DFT results

With r2SCAN+D3(BJ), we obtain for spinel Si$_3$N$_4$ (remark: doubtful) a reciprocal of the direction-averaged inverse hole effective mass of 0.772 m_0.
With DFT-PBEsol, we obtain for Hg$_2$Zn$_5$S$_6$Te (space group R3m) (+2% (0001) biaxial strain) a perpendicular strain ε$_⊥$ along the (0001) normal of -1.468 %.
Calculations on ordered Zr$_{0.5}$Ti$_{4.5}$Ge$_3$ (space group Amm2) (at a pressure of 9 GPa) with DFT (LDA) yield a density of states N(E) averaged over approximately E$_F$ ± 0.4 eV of 0.698 states/eV per atom.
Calculations on Pb$_2$CrSe$_2$Te (space group P3m1) with DFT-PBE yield a density of states N(E) averaged over approximately E$_F$ ± 0.2 eV of 0.309 states/eV per atom, a degree of spin polarisation around E$_F$ of 1.23 % and a largest single-site spin moment (m$_{max}$) of 2.904 Bohr magnetons.
Calculations on B$_2$NP (space group P3m1) with DFT-HSE06 yield a computed lowest direct bandgap of 1.802 eV.
Calculations on TiSiC$_2$ (space group P3m1) with PET-OMAD-S+D3(BJ) (machine-learned potential) yield a G$_{VRH}$ of 73.48 GPa, a polycrystalline Young's modulus (Hill) of 194.9 GPa, a single-crystal elastic constant C11 of 325.4 GPa, a single-crystal elastic constant C12 of 114.8 GPa, a single-crystal elastic constant C13 of 113.7 GPa and a single-crystal elastic constant C33 of 349.9 GPa.
Calculations on H$_4$GaNF$_4$ (space group I4/mcm) with PBE0 yield a computed lowest direct bandgap of 8.232 eV.
Calculations on Rh2O3(II)-type Al$_2$O$_3$ with DFT-r2SCAN yield a theoretical density of 4.081 g cm⁻³, a nearest-neighbor distance averaged over all atoms of 1.857 Å, a cell parameter a of 7.012 Å, a b lattice parameter of 4.796 Å, a unit-cell edge length c of 4.935 Å and a mean distance d$_{avg}$ of the 6 nearest atoms from the Al site of 1.924 Å. In experiments on Al2O3 (phase not stated), the density is 3.98 g/cm³ (single crystal, whisker).
With DFT-PBE, we obtain for the erbium titanium iron carbide ErTiFe$_{11}$C (space group Imm2) a mean atomic volume of 12 Å3/atom.
Calculations on alpha-quartz GeO2 (space group P3221) with AM05 yield a mean atomic volume of 14 Å3/atom. In the lab, it shows a volume of 13.53 Å³/atom (diffraction).
With r2SCAN+rVV10, we obtain for the strontium niobium ruthenium oxide Sr$_2$NbRuO$_6$ (space group I4/m) a density of states N(E) averaged over approximately E$_F$ ± 0.2 eV of 0.306 states/eV per atom, a degree of spin polarisation around E$_F$ of -99.83 % and a largest single-site spin moment (m$_{max}$) of 0.820 Bohr magnetons.
With rev-vdW-DF2, we obtain for the zirconium palladium selenide ZrPdSe$_4$ (space group P2/m) a heat of formation of -0.7 eV atom⁻¹.